First-principles data

According to DFT-PBEsol, tetragonal Co3NiCu2 intermetallic (space group P4mm) (biaxial ε∥ = +1%, (001) plane) has a DOS within ~0.2 eV of EF of 0.985 states/eV per atom, a spin polarization around the Fermi energy of -66.64 %, a highest spin moment of any atom of 1.612 μ_B, a strain energy of 1.388 meV/atom and a ⟨σ∥⟩ (tension positive) of 2.074 GPa.
At the r2SCAN-L level, tetragonal Ni4Au3 intermetallic (space group I4/mmm) (spin-polarized, FM) shows a DOS within ~0.4 eV of EF of 0.965 states/eV per atom, a spin polarization around the Fermi energy of -58.92 % and a highest spin moment of any atom of 0.600 μ_B.
According to DFT-r2SCAN, orthorhombic Cs4Pd2Te3Se (space group Cmc2_1) (Cm atomic arrangement with 50% mixed pairs) has an average volume per atom of 37.1 Å³ per atom.
At the DFT-r2SCAN level, rhombohedral Ca2Zn3S3Te2 (space group R3m) shows a mh* (harmonic average over directions) of 0.342 m_0.
According to optB88-vdW, tetragonal Sc2PdGa2 intermetallic (space group P4/mbm) has a DOS within ~0.2 eV of EF of 0.644 states/eV per atom.
According to PBEsol+DMFT, Pb3NiN2O (space group P4/mmm) has a largest lasting magnetic moment of any d shell in the paramagnetic regime of 0.120 μ_B, a largest equal-time local magnetic moment of any d shell of 0.977 μ_B and an effective mass enhancement of 1.167.
According to PBEsol+D3(BJ), Cu2AsCl (space group P3m1) (at 4.5 GPa) has a DOS within ~0.2 eV of EF of 0.313 states/eV per atom and a mean magnitude of the group velocity on the Fermi surface of 5.803 10⁵ m/s.
At the r2SCAN+D3(BJ) level, HBr phase III (biaxial ε∥ = -2.4%, (001) plane) (remark: doubtful) shows a lattice constant a of 6.051 angstrom and a c lattice constant of 5.489 angstrom. As measured, HBr (Cmc21) has a = 6.12, b = 5.44, c = 5.614 Å (diffraction, on the paper's own axes).
According to SOGGA, RuNiPtTi (space group F-43m) (remark: without LO-TO splitting) has an ω_max(Γ) of 192 1/cm.
According to DFT-PBEsol, tetragonal barium bismuth nitride Ba6Bi3N2 (space group I4/mmm) has a DOS within ~0.4 eV of EF of 1.127 states/eV per atom.
According to MACE-MPA-0 (machine-learned potential), monoclinic hafnium zirconium titanium oxide Hf2ZrTiO8 (space group C2/m) (biaxial ε∥ = +0.5%, (001) plane) has a strain energy of 0.557 meV/atom and a ⟨σ∥⟩ (tension positive) of 1.426 GPa.
According to HSE03, W3Ag2Ni (space group P4/mmm) has a C33 of 293.7 GPa, a C44 of 110.2 GPa, a polycrystalline Poisson's ratio ν (Hill average) of 0.360, a longitudinal sound velocity vl (polycrystalline) of 4.545 km s⁻¹, an isotropic aggregate VS of 2.126 km s⁻¹ and an elastic Debye temperature θD of 288.1 K.
At the DFT-r2SCAN level, Rb2AgCrI6 (space group P-3m1) (spins alternating (0001) planes) shows a lattice constant a of 8.077 angstrom, a c lattice constant of 7.178 angstrom, a density ρ of 4.473 g/cm³ and a mean distance to the closest neighbouring atom of 3.021 angstrom.
At the DFT-PBEsol level, chalcopyrite CuInTe2 (-0.75% [001] uniaxial strain) shows an average volume per atom of 29.5 Å³ per atom. In the lab, unstrained CuInTe2 (I-42d) shows a volume of 29.33 Å³/atom (diffraction).
At the MACE-MPA-0 (machine-learned potential) level, orthorhombic ruthenium boride Ru3B2 (space group Imma) shows an average volume per atom of 11.5 Å³ per atom.
According to HSE12s, LuNiGa5 (space group P4/mmm) (+4.5% biaxial strain in the (001) plane) has an average volume per atom of 18.1 Å³ per atom.
According to M06-SX, trigonal Ac2SeTeF2 (space group P-3m1) has an effective mass of electrons of 0.31 m_0.
At the SCAN+rVV10 level, monoclinic bismuth sulfide Bi3S4 (space group C2/m) shows a DOS within ~0.2 eV of EF of 0.264 states/eV per atom.
According to DFT-HSE06, trigonal SiC (space group P3m1) has a calculated Eg (direct) of 3.860 eV and a mh* (harmonic average over directions) of 0.533 m_0. Experiment gives SiC (cubic, F-43m) a smallest direct gap of 6.0 eV (300 K). Experiment gives SiC (α, P63mc) a hole mass of 1 m_e (weighted average).
According to SOGGA, rhombohedral Co5PdNi2 intermetallic (space group R3m) has a magnetization M of 1.23 μB/atom.
According to rev-vdW-DF2, SnS2 (space group R-3m) (at 4 GPa) has an effective mass of electrons of 0.34 m_0.
According to PET-MAD-S 1.6 (machine-learned potential), orthorhombic Ti5In3 intermetallic (space group Cmmm) (at the lattice parameters of Ti5Mg3) has a B0 of 94 GPa.
At the PBEsol+D3 level, Mg2SnSiN4 (space group I-4) (-3% biaxial strain in the (001) plane) shows a strain energy of 8.788 meV/atom and a ⟨σ∥⟩ (tension positive) of -4.075 GPa.
According to DFT-PBEsol, rhombohedral scandium lead zirconium oxide Sc2PbZrO6 (space group R3) has an average volume per atom of 12.9 Å³ per atom.
According to PET-OMat-S (machine-learned potential), hexagonal Ti3VC2P2 (space group P-6m2) (P-6m2 atomic arrangement with 15% mixed pairs) has an energy relative to the P3m1 ordering of 2.768 meV/atom.
At the DFT (LDA) level, MnFe3In4 (space group P4/mmm) (remark: doubtful: it relaxed to a cell whose proportions differ from the given one's by over 8%) shows a lowest zone-center optical phonon frequency (negative if imaginary) of 74.89 1/cm.
At the DFT-r2SCAN level, cubic PtCu3 intermetallic (space group Pm-3m) (+1.5% [110] uniaxial strain) (remark: doubtful) shows a mean magnitude of the group velocity on the Fermi surface of 5.620 10⁵ m/s.
At the rev-vdW-DF2 level, alpha-TiCl3 (space group R-3) (at the lattice parameters of CrCl3) shows a magnetization M of 0.25 μB/atom.
At the EAM (force field) level, orthorhombic Pt2FePd intermetallic (space group Imm2) (remark: without LO-TO splitting) shows an ω_max(Γ) of 244 1/cm.
According to HSE06+BSE, orthorhombic GeZrF6 (space group Cmme) has a median optical transition energy E_med of 7.434 eV.
At the DFT-HSE06 level, monoclinic zirconium chromium nickel telluride ZrCrNi4Te6 (space group Pm) (remark: doubtful) shows a highest spin moment of any atom of 3.436 μ_B.
At the DFT-r2SCAN level, RhPtAl2 (space group P4/mmm) shows a lattice constant a of 4.051 angstrom, a c lattice constant of 3.362 angstrom, a density ρ of 10.59 g/cm³ and a mean distance to the closest neighbouring atom of 2.632 angstrom.